Calculated properties

tetragonal Y2Ag3 (I4/mmm, No. 139) | phonons alone in r²SCAN, at 300 K | electronic mean free path ℓ at T = 300 K 6.64 nm | ρph(300 K) from r2SCAN with any SOC correction 25.06 uOhm cm
SrInBi (P4/nmm) | r²SCAN, for the best-conducting or the mean polarisation (remark: above a zero of ε1 at 0.49 eV that is too damped to count) | lowest plasmon energy (best-conducting or mean polarization) 10.28 eV
hexagonal CaNi4B (P6/mmm, No. 191) | DFT (r2SCAN) | atomic volume 12 Å³/atom; vs experimental value: volume = 12.68 Å³/atom (diffraction)
cubic La2CdO4 (Fd-3m, No. 227) | perturbation theory (r²SCAN) | ion-clamped dielectric constant passed to AMSET 4.1
(1-20) triclinic Hf7N8 surface (P-1, No. 2) | DFT (r2SCAN) | surface energy γ 1.6 J m-2
antifluorite magnesium germanide (Fm-3m, No. 225) | Boltzmann equation in r²SCAN | average lattice thermal conductivity at 300 K from the Boltzmann transport equation with r2SCAN 10.14 W m-1 K-1 | lowest principal lattice thermal conductivity at 300 K from the phonon Boltzmann equation with r2SCAN force constants 10.14 W m-1 K-1 | κL anisotropy (max/min) at 300 K from the r²SCAN phonon BTE 1.00 | average phonon linewidth-to-frequency ratio at 300 K from the Boltzmann transport equation with r2SCAN 1.14 % | coherence fraction κC/(κP + κC) at 300 K from r2SCAN BTE calculations 2.10 %; vs experimental value: thermal conductivity = 0.1 W/(cm K) (298 K, modulated Angström method)
monoclinic niobium(V) oxide (C2, No. 5) | DFT (r2SCAN) | atomic volume 11 Å³/atom; vs experimental value: Nb2O5 (C2/c): volume = 11.91 Å³/atom (diffraction)
Hg2SnSiP4 (I-4) | r²SCAN with spin-orbit coupling | valley splitting at the valence band maximum (r2SCAN) 0.000 meV
monoclinic Pb2Se3 (C2/m, No. 12), nonmagnetic calculation | rev-vdW-DF2 | mass per unit volume 7.40 g/cm3 | electronic DOS g(EF) 0.038 per eV per atom
rhombohedral Sc2SiTe (R-3m, No. 166) | DFT (r2SCAN) | atomic volume 23 Å³/atom
Ruddlesden-Popper Ba2ZrO4 (I4/mmm, No. 139) | r²SCAN+rVV10 | atomic volume 17 Å³/atom; vs experimental value: volume = 17.16 Å³/atom (diffraction)
cubic Li2AuGa (F-43m, No. 216) | the bands' velocities (r²SCAN, with PBEsol's spin-orbit correction) | ħω_p (r2SCAN, incl. any SOC correction) 7.67 eV
Sr6SnO8 (Fm-3m) | HSE06, with a core hole and no reference | mean O 1s core-level binding energy from HSE06 core-hole calculations 525.87 eV
tetragonal MnGa2 (P4/mmm, No. 123) | r²SCAN+rVV10 | maximum magnetic moment on an individual atom 2.47 Bohr magnetons | magnetisation μ0M 0.00 T | Fermi-level spin polarization magnitude 0.00 % | energy of the lowest non-ferromagnetic order relative to the ferromagnetic state -29 meV per magnetic atom
trigonal Sb4SiTe7 (P-3m1, No. 164) | hybrid DFT (HSE06) | computed Eg (direct) 0.53 eV
trigonal Ba3O2Cl (P-3m1, No. 164) | DFT (r2SCAN) | r2SCAN resistivity of a square wire of width 8 nm at 300 K 68.0 uOhm cm
tetragonal CdIn2GeAs4 (I-42m, No. 121) | G0W0@HSE06 with spin-orbit coupling | E_inv (G0W0, negative for inverted bands) 0.46 eV | energy margin of the topological classification (G0W0) 0.46 eV
(021) orthorhombic HfAg3 surface (Pmmn, No. 59) | DFT (r2SCAN) | surface energy γ 1.3 J m-2
orthorhombic samarium orthoaluminate (Pnma, No. 62) | DFT (r2SCAN) | κL along a at 300 K (BTE, r2SCAN) 8.46 W m-1 K-1 | r2SCAN lattice thermal conductivity κL in the b direction at 300 K from the phonon Boltzmann equation 7.61 W m-1 K-1 | c-axis lattice thermal conductivity at 300 K from the Boltzmann transport equation with r2SCAN 9.84 W m-1 K-1 | phonon mean free path at 50% cumulative lattice thermal conductivity at 300 K (BTE, r2SCAN) 57.2 nm | isotropic average of the lattice thermal conductivity tensor at 300 K without isotopic disorder (phonon Boltzmann equation, r2SCAN meta-GGA) 8.75 W m-1 K-1 | Γ_4ph/Γ_total of heat-carrying phonons at 300 K (r2SCAN, BTE) 6.2 %
Ca2BiF (Cmcm), (132) surface | DFT (r2SCAN) | surface energy γ 0.6 J m-2
tetragonal CuHg2AlS4 (I-42m, No. 121) | hybrid DFT (HSE06) | computed band gap 1.5 eV
tetragonal sodium hexafluorostannate (P42/mnm, No. 136) | r²SCAN0 | formation energy from the elements -3.0 eV atom⁻¹
(102) tetragonal CuZn2AlSe4 surface (I-42m, No. 121) | r²SCAN+rVV10 | surface energy γ 0.6 J m-2
monoclinic zinc azide (C2, No. 5) | r²SCANh, of the electrons alone, at long wavelengths | birefringence magnitude 0.397 | real part of the refractive index 1.680